Simulation summary

Crystal	Space group	experiment	Theory	Result
tetragonal KPb2Br5	I4/mcm	KPb2Br5 (monoclinic, P21/c): optical gap 3.46 eV (optical absorption edge), band gap 4.12 eV	hybrid DFT (HSE06)	computed minimum direct band gap 3.84 eV; computed band gap with SOC 3.18 eV; computed E_g^dir (with SOC) 3.24 eV
rhombohedral zinc indium selenide	R3m	ZnIn2Se4 (alloy, I-42m): smallest direct gap 1.82 eV; ZnIn2Se4 (phase not stated): band gap 1.82 eV (one of three discrepant reported values)	hybrid DFT (HSE06)	computed minimum direct band gap 0.73 eV; computed band gap with SOC 0.60 eV; computed E_g^dir (with SOC) 0.60 eV
Ag2SiTe3	Cc	-	GW (G₀W₀@r²SCAN)	computed minimum direct band gap 1.16 eV; quasiparticle residue at the top of the valence band 0.74; quasi-particle pole strength at the conduction band bottom 0.75; computed band gap with SOC 1.02 eV; computed E_g^dir (with SOC) 1.02 eV
monoclinic SbH3C2O4F6	Cc	-	hybrid DFT (HSE06)	computed minimum direct band gap 5.34 eV; computed band gap with SOC 5.27 eV; computed E_g^dir (with SOC) 5.34 eV
monoclinic Ca2NbVO6	P2_1/c	-	hybrid DFT (HSE06)	computed minimum direct band gap 2.43 eV
C12H12CdO6	C2221	-	hybrid DFT (HSE06)	computed minimum direct band gap 3.47 eV; computed band gap with SOC 3.30 eV
orthorhombic digold sulfide	Cmcm	-	hybrid DFT (HSE06)	computed minimum direct band gap 1.12 eV; computed band gap with SOC 0.87 eV; computed E_g^dir (with SOC) 1.02 eV
orthorhombic Cs2MnP2O7	Pnma	-	r²SCAN+U	computed minimum direct band gap 4.08 eV
triclinic C6H13N3O11P2Zn2	P-1	-	hybrid DFT (HSE06)	computed minimum direct band gap 6.09 eV; computed band gap with SOC 6.08 eV
orthorhombic Gd2YTaO7	Cmcm	-	DFT (r2SCAN)	computed minimum direct band gap 4.02 eV; computed band gap with SOC 3.78 eV
calcite-type strontium carbonate	-	-	DFT (r2SCAN)	computed minimum direct band gap 5.47 eV
PbCuP2O7	P21/c	-	hybrid DFT (HSE06)	computed minimum direct band gap 3.96 eV; computed band gap with SOC 3.93 eV